Computed values

ordered Mg0.25Cd0.75F2 in Immm by SevenNet-l3i5+D3(BJ) (machine-learned potential) → average volume per atom 14.5 Å3/atom
Ag2O4PTl in I-42m, using the Na2TlPO4 cell parameters by hybrid DFT (HSE06) → calculated bandgap energy 3.32 eV
As2AuIn3Te2 in P-4m2, under +2.25% shear between [110] and [001] by LC-ωPBE → calculated bandgap energy 4.27 eV
InKS in P21/m by r2SCAN+rVV10+SOC → harmonic mean of the directional hole effective masses 0.461 mₑ
Ag3AtCl2 in Imm2 by hybrid DFT (HSE06) (remark: doubtful) → harmonic mean of the directional hole effective masses 0.737 mₑ
YAgSe2 in P-421m by rev-vdW-DF2 → CBM effective mass 0.30 mₑ
AlBi3Ga3P in Pmm2 by DFT (LDA) → calculated bandgap energy 0.00 eV
LiNaPRb in R3m by PET-OMat-S (machine-learned potential) (remark: without LO-TO splitting) → ω_max(Γ) 315 cm^-1
Bi2Pt in Fm-3m by DFT (r2SCAN) → calculated bandgap energy 0.00 eV [experiment: Bi2Pt (Pa-3): band gap 0 eV (a metal, no gap)]
Ga3P2Sb in P-4m2 by DFT (PBEsol) → calculated bandgap energy 0.41 eV [experiment: Ga3P2Sb (alloy, F-43m): band gap 1.65 eV (film)]
C2MoTa in P-6 by WC → heat of formation -0.01 eV/atom
As2In7Sb5 in R3m by PET-MAD-S 1.6 (machine-learned potential) → lowest q = 0 optical phonon frequency ν_opt (minus sign if imaginary) 21.10 cm^-1
Pb3SbY4Zr4 in I4mm by hybrid DFT (HSE06) (remark: doubtful) → excess enthalpy over a mechanical mixture of P4/nmm YZrPb and P4/nmm YZrSb -3.740 meV per atom
D022 tantalum trialuminide, (100) in-plane biaxial strain of -1% by EAM (force field) (remark: without LO-TO splitting) → ω_max(Γ) 269 cm^-1
CNNb2Zr2 in P3m1 by DFT (r2SCAN) → lowest q = 0 optical phonon frequency ν_opt (minus sign if imaginary) 50.61 cm^-1
h-BN in P63/mmc by rev-vdW-DF2 → lowest q = 0 optical phonon frequency ν_opt (minus sign if imaginary) 87.91 cm^-1